Simulation summary

GGA-PBEsol gives Ba₂LiScO₄ (P4/mmm) a theoretical electronic band gap of 1.80 eV.
Experiment gives CuGaO2 (phase not stated) at ambient pressure an optical gap of 3.6 eV (direct absorption edge, at F and L points). GGA-PBE predicts that CuGaO2 (P3m1) (at 6 GPa) has a theoretical electronic band gap of 0.00 eV.
HSE predicts that ordered AlAs₀.₅Sb₀.₅ (P4̄m2) (-1% strain applied along the [110] axis) has a theoretical electronic band gap of 1.41 eV.
HSE06@PBE gives ordered CsBaCl₁.₅I₁.₅ (Pmmm) (with the lattice vectors of Cs₂Pb₂Cl₃I₃) a theoretical electronic band gap of 4.63 eV.
PBE+rVV10L+U gives ordered CuCl₀.₆Br₀.₄ (Immm) a theoretical electronic band gap of 1.47 eV.
r²SCAN+SOC gives TiNbGe₂ (Amm2) (+0.75% (100) biaxial strain) a theoretical electronic band gap of 0.00 eV.
Measurements on unstrained BaSnO3 (cubic perovskite, Pm-3m) find a band gap of 3.17 eV (single crystal, 5 K, optical absorption). HSE predicts that cubic barium stannate (Pm3̄m) (+1.5% strain applied along the [110] axis) has a theoretical electronic band gap of 2.44 eV.
PBEsol+SOC predicts that Ca₂LaCP (P4mm) (2 GPa) has a theoretical electronic band gap of 0.00 eV.
HSEsol gives a two-dimensional crystal of GeSb₂Se₄ (uniaxial strain εyy = +1%, y in-plane and ⊥ shortest lattice vector) a theoretical electronic band gap of 0.23 eV.
As measured, Zr0.5Ti0.5O2 (alloy, Pbcn) has a band gap of 3.65 eV (diffuse reflectance at room temperature). HSEsol predicts that ordered Zr₀.₅Ti₀.₅O₂ (I4̄m2) has a theoretical electronic band gap of 3.57 eV.
HSE06@PBE predicts that ordered In₀.₅Ga₀.₅Te (P6̄m2) has a theoretical electronic band gap of 0.74 eV.
r²SCAN gives ZrPd3Si3Ge (Pm) a theoretical electronic band gap of 0.00 eV.
PBE0 predicts that Hf3ZrS8 (P-4m2) (at 12 GPa) has a theoretical electronic band gap of 2.00 eV.
GGA-PBEsol predicts that InAlGe (P63/mmc) (at 6 GPa) has a theoretical electronic band gap of 0.00 eV.
r²SCAN predicts that MnTiO₃ (manganese titanate) (R3c) (-0.75% (0001) biaxial strain) has a theoretical electronic band gap of 1.23 eV.
GGA-PBEsol gives Ti3W2Cu5 (P3m1) (at 10 GPa) a theoretical electronic band gap of 0.00 eV.
rVV10 gives AlB₃N₄ (R3m) (0.5 GPa) a theoretical electronic band gap of 0.42 eV.
Experiment gives Mg0.25Zn0.75O (alloy, wurtzite, P63mc) a band gap of 3.8 eV (film, 300 K, optical absorption). PBE0@PBE gives MgZn3O4 (P3m1) (+1.2% biaxial strain in the (11-20) plane) a theoretical electronic band gap of 3.66 eV.
GGA-PBEsol gives D0a TaNi₃ (-3.6% strain along [001], no Poisson relaxation) a theoretical electronic band gap of 0.00 eV.
optB86b-vdW gives Co₂Ag₂AlAs (P3m1) (+1.5% strain applied along the [0001] axis) a theoretical electronic band gap of 0.00 eV.
SCAN gives B₅P₃As₂ (R3m) (+1% (0001) biaxial strain) a theoretical electronic band gap of 1.30 eV.
LDA gives Co₃Ni₃Sn₄S₄ (Cm) (-1.6% (001) biaxial strain) a theoretical electronic band gap of 0.00 eV.
HSE06@PBE gives ordered Mg₀.₅Cd₀.₅ClBr (Cm) a theoretical electronic band gap of 4.48 eV.
optB88-vdW gives W₃NbS₇Se (P3m1) (-1% (0001) biaxial strain) a theoretical electronic band gap of 0.00 eV.